Calculated properties

Q: What does r²SCAN give for anti-CdI2-type dititanium monoxide (-3% uniaxial strain along [1-100], other dimensions held)?
A: The electronic density of states near the Fermi level (within about 0.2 eV) is 0.323 states/eV per atom, the average Fermi velocity is 4.162 10⁵ m/s, the elastic strain energy is 13.78 meV per atom and the longitudinal stress in uniaxial tension (+) or compression (−) is -11.92 GPa.

Q: What does r²SCAN give for Al2Zr2TeSe [P4mm]?
A: The volume is 22 A^3/atom.

Task: estimate the AM05 result for Ta3In2 [R-3m] (at 2 GPa).
Answer: theoretical bandgap 0.0 eV

Q: What does r²SCAN give for ordered Rb0.5Na0.5O3 [C2/m]?
A: The volume is 15 A^3/atom.

Q: What does r²SCAN give for ordered In0.8Ga0.2P0.8Sb0.2 [Imm2] (remark: doubtful)?
A: The hole conductivity effective mass (directional harmonic mean) is 0.136 mₑ.

Q: What does GAM give for BaCuSeO6 [P312]?
A: The heat of formation is -0.8 eV/atom.

Q: What does PBEsol give for Co3Pd5 [P4/mmm] (-3% biaxial strain in the (001) plane) (remark: doubtful)?
A: The elastic strain energy is 21.66 meV per atom.

Q: What does r²SCAN give for In2Ga3AlAs6 [C222] (+3% biaxial strain in the (001) plane)?
A: The volume is 25 A^3/atom.

Q: What does PET-MAD-S 1.6 (machine-learned potential) give for PdHgIn4 [P4/mmm]?
A: The volume is 24 A^3/atom.

Q: What does vdW-DF3-opt1 give for K2TeCl4Br2 [I4/mmm]?
A: The hole conductivity effective mass (directional harmonic mean) is 1.207 mₑ.

Q: What does optB88-vdW give for Ba2Os3O8 [C2/m]?
A: The theoretical bandgap is 0.0 eV.

Task: estimate the SevenNet-0 (machine-learned potential) result for BaCuMnS3 [P21/m] (remark: without LO-TO splitting).
Answer: maximum zone-center phonon frequency (no LO-TO splitting) 272 cm⁻¹

Q: What does PET-OMat-S (machine-learned potential) give for Ti2PdNiSi4 [Pm]?
A: The heat of formation is -0.5 eV/atom.

Task: estimate the PBEsol+DMFT result for PdPbF6 [R-3m].
Answer: theoretical bandgap 2.2 eV

Q: What does PBEsol give for FeCo2Sn [P4/mmm] (-1.6% biaxial strain in the (001) plane)?
A: The perpendicular strain ε_⊥ along the (001) normal is 2.563 %.

Task: estimate the SevenNet-0 (machine-learned potential) result for La4CoPdN4 [Cmmm].
Answer: heat of formation -1.0 eV/atom

Task: estimate the HSE06 result for L10 CoPt [P4/mmm] (-2.25% biaxial strain in the (001) plane).
Answer: theoretical bandgap 0.0 eV
Experiment gives unstrained CoPt (phase not stated) a band gap of 0 eV (metallic, no gap).

Q: What does HSE06+D3(BJ) give for Sb2Te3 (diantimony tritelluride) [R-3m]?
A: The theoretical bandgap is 0.0 eV.
Measurements on Sb2Te3 (rhombohedral, R-3m) find a band gap of 0.3 eV.

Task: estimate the LDA (VWN) result for TaRh [P4/mmm].
Answer: theoretical bandgap 0.0 eV
As measured, TaRh (phase not stated) has a band gap of 0 eV (a metal, no gap).

Task: estimate the SevenNet-0 (machine-learned potential) result for CdHg3S2Te2 [R3m].
Answer: heat of formation -0.2 eV/atom

Task: estimate the PBEsol result for ordered W0.5Mo0.5Ni [P4/mmm].
Answer: heat of formation 0.0 eV/atom

Task: estimate the OFR2 result for YInCO [P63mc].
Answer: volume 15 A^3/atom

Task: estimate the PBE0-1/3 result for BaLaNiSbO6 [Cm].
Answer: theoretical bandgap 5.8 eV

Task: estimate the LDA result for ordered Rb2Te0.5S0.5Se2 [Cm] (+0.8% biaxial strain in the (100) plane).
Answer: theoretical bandgap 0.7 eV

Q: What does r²SCAN give for CsNa2AsSe4 [I-42m]?
A: The lowest ω_opt(Γ) (< 0 if imaginary) is 32.02 cm⁻¹.

Task: estimate the HSE06+D3 result for RuO4 [C2/c] (at 2 GPa).
Answer: theoretical bandgap 3.7 eV

Task: estimate the DD-r2SCANH result for In3Al2P5 [R3m] (-3% biaxial strain in the (11-20) plane).
Answer: theoretical bandgap 1.5 eV
As measured, In3Al2P5 (alloy, P63mc) has a band gap of 2.23 eV (nanostructure, 300 K, photoluminescence).

Task: estimate the r²SCAN result for HfLi4Zn [F-43m].
Answer: unit-cell parameter a 7.262 angstrom, volumetric mass density 4.712 g/cm^3 and average nearest-neighbour interatomic distance 2.696 angstrom

Task: estimate the SevenNet-l3i5 (machine-learned potential) result for Sc3Au2Zn [P4/mmm].
Answer: polycrystalline shear modulus in the Voigt-Reuss-Hill approximation 24.52 GPa, Hill-averaged Young's modulus 67.63 GPa, c11 117.0 GPa, c12 86.16 GPa, c13 82.00 GPa and c33 108.3 GPa

Task: estimate the r²SCAN result for carbon dioxide phase I (remark: doubtful: it includes the strain energy of another functional's geometry).
Answer: structural energy difference relative to the P42/mnm form -8.76 meV per atom

Q: What does r2SCAN+rVV10 give for V4WC4O [R-3m]?
A: The theoretical bandgap is 0.0 eV.

Q: What does PET-OMAD-S (machine-learned potential) give for Ca2C [Fm-3m]?
A: The polycrystalline shear modulus in the Voigt-Reuss-Hill approximation is 28.77 GPa, the Hill-averaged Young's modulus is 73.72 GPa, the c11 is 145.5 GPa, the c12 is 11.38 GPa, the c44 is 14.98 GPa and the Poisson's ratio (Hill) is 0.281.